Simulation summary

crystal; space group; system; functional; remark; result; experiment
Ca2ZnN2; I4/mmm; -; r2SCAN; -; heat of formation -0.87 eV/atom; formation enthalpy = -379 kJ/mol (298 K, calorimetry)
CsSc6NiIr5Al2Te2; P-4m2, tetragonal; -; r2SCAN; -; compression modulus 65 GPa; -
tetragonal thallium monosulfide; I4/mcm, tetragonal; -; DD-r²SCANH with spin-orbit coupling; -; DD-r²SCANH Eg(min. direct) − Eg(fundamental) 0.36 eV; -
CdCoO3; Pnma; (102) surface; r2SCAN; perhaps lowered by a distortion; specific surface energy 0.84 J m-2; -
Sr5(PO4)3Cl; P63/m; -; r²SCAN+U, at the excited state's structure; -; energy separation from the Eu²⁺ 5d level up to the CBM 0.89 eV; -
Li23CuHf12O36; C2, monoclinic; -; HSE06; -; calculated energy band gap 3.87 eV; -
LiAgCu2HfTe2S2; Cmm2, orthorhombic; -; r2SCAN; -; volume per atom 23.8 Å^3/atom; -
Pt2B; Pnnm, orthorhombic; -; r2SCAN; -; "crystal density 16.95 g/cc; atomization energy per atom 6.10 eV/atom; total density of states (TDOS) at EF 0.279 per eV per atom"; -
LiCu2SbS4; I-4, tetragonal; -; the study of doping limits (r²SCAN, against HSE06's band edges); -; "p-type Fermi level limit above Ev -0.40 eV; n-type dopability limit below the conduction-band minimum (CBM) 0.12 eV"; -
Yb3Ga2Si3O12; Ia-3d, cubic; -; r2SCAN; the magnetic order is undecided; magnetic moment per atom 0.01 μ_B/atom; -
Ca3Lu2Ge5; Pnma; (110) surface; r2SCAN; -; vacuum work function 3.44 eV; -
SrBi2O6; P-31m, trigonal; (0001) slab; r2SCAN; -; specific surface energy 0.74 J m-2; -
HfMo7; Im-3m, cubic; -; r2SCAN; -; volume per atom 16.1 Å^3/atom; -
CsB4CN3; P63/mmc, hexagonal; (0001) slab; r2SCAN; -; ionization potential (IP) 1.15 eV; -
Ba4LaIn2HfO10; P4/mmm, tetragonal; -; r2SCAN; -; calculated energy band gap 0.00 eV; -
KTi12Sn2Bi4Sb8; P6/mmm, hexagonal; -; r²SCAN+rVV10; -; heat of formation -0.45 eV/atom; -